First-principles data

* CdBeSSe (#156): DFT (PBEsol) min. optical phonon freq. at Γ (imag. as negative) 72.60 cm⁻¹
* Hf2ZrNbO8 (hafnium zirconium niobium oxide) (#25), -1.5% uniaxial strain along [100]: DFT (PBE) maximum first-shell Nb–neighbour separation r_max 2.054 Å, mean lateral strain ε_lat 0.537 %
* TaSbO5 (#10): MACE-MPA-0 (machine-learned potential) compression modulus 176 GPa
* LaYAl2O6 (lanthanum yttrium aluminum oxide) (#164): DFT (LDA) calculated energy gap 3.58 eV
* AlBN2 (#187), at 1 GPa: LDA (VWN) calculated smallest valence-to-conduction band gap at the same k-point 2.205 eV
* BaPbHf2O6 (barium lead hafnium oxide) (#123), -3% biaxial strain in the (001) plane: DFT (PBE) average electron effective mass 0.68 m_0
* NaCu3O2 (R-3m): DFT (PBEsol) (remark: without LO-TO splitting) top zone-centre optical mode 663 cm⁻¹
* La2NiTiO6 (lanthanum nickel titanium oxide) (#225): DFT (PBEsol) density 6.871 g/cm^3, mean nearest-neighbour (NN) spacing 2.084 Å, length of lattice vector a 7.744 Å, mean Ni-site bond distance (CN = 6) 1.957 Å
* CoNiSi4 (cobalt nickel silicide) (#123), -3% biaxial strain in the (001) plane: DFT (PBEsol) strain component in the direction normal to (001) 3.923 %
* HfSnO4 (hafnium tin oxide) (#166): hybrid DFT (HSE06) calculated smallest valence-to-conduction band gap at the same k-point 4.367 eV
* Sn2HfTiO6 (Amm2), -2.4% uniaxial strain along [001]: PET-MAD-S 1.6 (machine-learned potential) volume 13.4 Å3/atom
* rock-salt ScN (Fm-3m): DFT (r2SCAN) calculated smallest valence-to-conduction band gap at the same k-point 1.311 eV [measured: smallest direct gap 2.1 eV (rock-salt)]
* indium orthophosphate (#62), -1.2% uniaxial strain along [010]: DFT (r2SCAN) maximum first-shell In–neighbour separation r_max 2.278 Å, mean lateral strain ε_lat 0.308 %
* PbRuO3 (lead ruthenium oxide) (#221), on the lattice of BaRuO3: PET-OMat-S (machine-learned potential) compression modulus 132 GPa [measured: unstrained PbRuO3 (orthorhombic perovskite Pbnm, Pnma): bulk modulus 189.8 GPa (powder, 300 K, synchrotron XRD in diamond anvil cell)]
* InGa3Se4 (indium gallium selenide) (#156): DFT (LDA) volume 24.5 Å3/atom
* Cd2HgF6 (cadmium mercury fluoride) (#15): DFT (PBEsol) ΔH_f -1.92 eV/atom
* Ga4AsSb2P (Pm), on the lattice of In4AsSb2P: PBEsol+D3(BJ) (remark: doubtful) electronic density of states near the Fermi level (within about 0.2 eV) 0.076 states/eV per atom
* cubic SrRuO3 (Pm-3m): DFT (PBE) magnetic moment 0.34 μB per atom [measured: SrRuO3 (perovskite): saturation moment per atom 0.32 μB (approximate, ground state)]
* molybdenum(IV) selenide, 2D sheet: hybrid DFT (HSE06) electron affinity χ 3.65 eV
* stannic selenide, 2D sheet: DFT (PBEsol) valence band maximum below the vacuum level 5.98 eV
* Li2Pt7Pd7 (C2), +1% biaxial strain in the (001) plane: PET-OMat-S (machine-learned potential) volume 15.2 Å3/atom
* ZrTiSe4 (P-4m2), at 1.5 GPa: DFT (PBEsol) volume 21.6 Å3/atom [measured: ZrTiSe4 (P2/m) at ambient pressure: volume 23.13 Å³/atom (diffraction)]
* Au-Cu-Sn compound AuCuSn2 (#164), -3.6% uniaxial strain along [0001]: PET-OMAD-S (machine-learned potential) min. optical phonon freq. at Γ (imag. as negative) 71.41 cm⁻¹
* Ga5AlN6 (gallium aluminum nitride) (#156): HSE06@PBE calculated energy gap 3.20 eV